Ta₂O₅ (C2/m), under 3 GPa pressure
functional: r2SCAN
lowest ω_opt(Γ) (< 0 if imaginary): -109.1 1/cm
ε∞ (isotropic average): 4.915
n∞ (orientational average): 2.217
observed: Ta2O5 (phase not stated) at ambient pressure: electronic permittivity = 4.84 (from refractive index squared), refractive index = 2.24 (single crystal, at 514.5 nm)

TaTiSi (P-62m)
functional: PET-OMat-S (machine-learned potential)
atomic volume: 15.8 Å3/atom

CdHgZn₂Te₄ (P-42m)
functional: Stillinger-Weber (force field)
atomic volume: 31.0 Å3/atom

SbGa₃P₃As (R3m)
functional: HSE06
N(E) within ~0.2 eV of EF: 0.228 states/eV per atom

Ba₂AgAs (R-3m)
functional: PBEsol
lowest ω_opt(Γ) (< 0 if imaginary): 57.92 1/cm

Ti₂NAs (P6₃/mmc), lattice fixed to that of Ti₂NP
functional: PBEsol
electron-phonon resistivity at 300 K: 18.9 μΩ cm

AuNi₂Zn (I-4m2)
functional: r2SCAN
ρ: 12.32 g/cm3
⟨dNN⟩: 2.612 Å
cell length a: 3.755 Å
lattice parameter c: 7.263 Å
average distance from the Ni site to its 12 nearest neighbors: 2.626 Å

Cl₃F (Cmc2₁), under 6 GPa pressure
functional: r²SCAN+D3(BJ)
remark: without LO-TO splitting
ω_max(Γ): 504 1/cm

La₂BiO₂ (I4/mmm), [001], [100] shear strain component = +1.12%
functional: r2SCAN
remark: without LO-TO splitting
ω_max(Γ): 431 1/cm

Ti₂PtS₂Se₄ (P3m1), lattice fixed to that of Sn₂PtS₂Se₄
functional: rVV10+SOC
N(E) within ~0.2 eV of EF: 0.523 states/eV per atom

SrCa₂Cu (P4mm)
functional: r²SCAN+SOC
theoretical electronic band gap: 0.00 eV

WO₃ (P-42₁m), biaxially strained by -0.75% in the (001) plane
functional: r2SCAN
atomic volume: 13.9 Å3/atom
observed: unstrained WO3 (P21/c): volume = 13.24 Å³/atom (diffraction)

LiHfRhGe (F-43m)
functional: RPA@r²SCAN
formation energy from the elements: -0.74 eV per atom

Be₂CuGaSe₄ (I-42m)
functional: MACE-MPA-0+D3(BJ) (machine-learned potential)
bulk modulus B0: 78 GPa

YGa₄AlAs₆ (P3m1)
functional: PBEsol
remark: without LO-TO splitting
ω_max(Γ): 354 1/cm

SnSi₂Ge₃ (Cm), biaxially strained by -1% in the (001) plane
functional: r2SCAN
remark: without LO-TO splitting
ω_max(Γ): 473 1/cm

Ca₂SnO₄ (Pbam)
functional: AM05
atomic volume: 13.2 Å3/atom
observed: volume = 13.02 Å³/atom (diffraction)

LaAg₅F₈ (I-4m2)
functional: PET-MAD-S 1.6 (machine-learned potential)
atomic volume: 15.3 Å3/atom

Mg₄S₂SeTe (Amm2)
functional: PET-OMat-S+D3(BJ) (machine-learned potential)
atomic volume: 25.5 Å3/atom

Sr₃Ga₃Ge₂SbO₁₄ (P321), biaxially strained by +1.5% in the (0001) plane
functional: r2SCAN
remark: without LO-TO splitting
ω_max(Γ): 822 1/cm

KCrO2 (Cmcm)
functional: r2SCAN
atomic volume: 11.9 Å3/atom
observed: KCrO2 (R-3m): volume = 11.97 Å³/atom (diffraction)

Rh₂CuTi₃ (Cmmm), lattice fixed to that of Rh₂CuAl₃
functional: HSE06
N(E) within ~0.2 eV of EF: 0.453 states/eV per atom

Sr₂MgCu (P4mm), lattice fixed to that of Sr₂MgAg
functional: PBEsol
electron-phonon resistivity at 300 K: 25.4 μΩ cm

chalcopyrite CuGaSe₂ (I-42d)
functional: PBEsol
remark: without LO-TO splitting
ω_max(Γ): 244 1/cm
observed: highest zone-centre phonon = 273 cm⁻¹ (chalcopyrite, single crystal, E mode, Raman)